DFT results

PBE predicts that Ca₃SnS (space group Pm3̄m, No. 221) has a bulk modulus of 39 GPa.
PET-OMat-S (machine-learned potential) predicts that KNbH3 (space group Pm-3m) has a bulk modulus of 54 GPa.
PET-OMat-S (machine-learned potential) gives CdHgSSe (space group P3m1) a bulk modulus of 47 GPa.
PET-OMat-S (machine-learned potential) predicts that ZrTi₂PtSi₄ (space group Pm, No. 6) has a bulk modulus of 119 GPa.
PET-OMat-S+D3(BJ) (machine-learned potential) predicts that Hf₂IrAgSn₂ (space group R3m, No. 160) has a bulk modulus of 124 GPa.
SevenNet-l3i5 (machine-learned potential) gives Ni₂WSn (space group Fm3̄m, No. 225) a bulk modulus of 205 GPa.
PET-OMat-S (machine-learned potential) predicts that ZrN (zirconium mononitride) (space group P6₃/mmc, No. 194) has a bulk modulus of 230 GPa. When ZrN (Fm-3m) is measured, the bulk modulus is 216 GPa (single crystal, from measured single-crystal elastic constants).
PBEsol gives Sb₂Sn₂O₇ (space group Fd3̄m, No. 227) a bulk modulus of 168 GPa.
PBEsol gives MgZnO₂ (space group R3̄m, No. 166) a bulk modulus of 171 GPa.
r2SCAN gives MnFeNi₆ (space group Fm3̄m, No. 225) a bulk modulus of 201 GPa.
rVV10 gives PbCdS₂ (space group P4/mmm, No. 123) a bulk modulus of 60 GPa.
PBEsol gives Pt (platinum) (space group Fm3̄m, No. 225) a bulk modulus of 292 GPa. Experimentally, it has a bulk modulus of 277 GPa (298 K).
RPBE predicts that Y₂ScAlN₄ (space group P2/m, No. 10) has a bulk modulus of 165 GPa.
PET-OMat-S (machine-learned potential) predicts that CdHgSnSe₄ (space group I4̄, No. 82) has a bulk modulus of 24 GPa.
SevenNet-0 (machine-learned potential) predicts that BaPbF2Br2 (space group R-3m) has a bulk modulus of 32 GPa.
PET-OMat-S (machine-learned potential) predicts that Hf₄CN₂ (space group Cmme, No. 67) has a bulk modulus of 213 GPa.
PET-OMat-S (machine-learned potential) predicts that Nd2Ru3Fe3Si4 (space group P2/m) has a bulk modulus of 143 GPa.
PET-MAD-S 1.6 (machine-learned potential) gives Mg2Zn3S4Se (space group R3m) a bulk modulus of 65 GPa.
MACE-MPA-0 (machine-learned potential) predicts that HgGaS₂Cl (space group P2/m, No. 10) has a bulk modulus of 42 GPa.
PBEsol gives LiInC₁₂ (space group P6/mmm, No. 191) a bulk modulus of 106 GPa.
LDA gives cubic palladium diselenide a bulk modulus of 107 GPa.
PBEsol gives pyrite-type HAlO₂ a bulk modulus of 221 GPa. As measured, HAlO2 (phase not stated) has a bulk modulus of 134 GPa.
MACE-MPA-0 (machine-learned potential) gives Ag₂InGaO₄ (space group C2/m, No. 12) a bulk modulus of 112 GPa.
PBEsol predicts that Mg₂CdZnO₄ (space group R3̄m, No. 166) has a bulk modulus of 161 GPa.
SevenNet-l3i5 (machine-learned potential) predicts that ScInO3 (space group R32) has a bulk modulus of 163 GPa.
SevenNet-0 (machine-learned potential) predicts that MnFePtNi₅ (space group Pmmm, No. 47) has a bulk modulus of 160 GPa.
r2SCAN predicts that rock-salt NbC (space group Fm-3m) has a bulk modulus of 312 GPa. In experiments on it, the bulk modulus is 300 GPa (room-temperature experiment of Brown et al. 1966).
LDA predicts that HfNbC₂ (space group P4/mmm, No. 123) has a bulk modulus of 304 GPa.
PET-OMat-S (machine-learned potential) gives Ag₄CuNiSn₂ (space group P4̄m2, No. 115) a bulk modulus of 86 GPa.
SevenNet-0 (machine-learned potential) predicts that Pb₆OS₅ (space group C2/m, No. 12) has a bulk modulus of 38 GPa.
SevenNet-l3i5 (machine-learned potential) gives Ni6GaSn (space group P-6m2) a bulk modulus of 173 GPa.
GFN1-xTB (tight binding) predicts that wurtzite InP (space group P63mc) has a bulk modulus of 68 GPa. In experiments on InP (F-43m), the bulk modulus is 71 GPa (from measured elastic constants).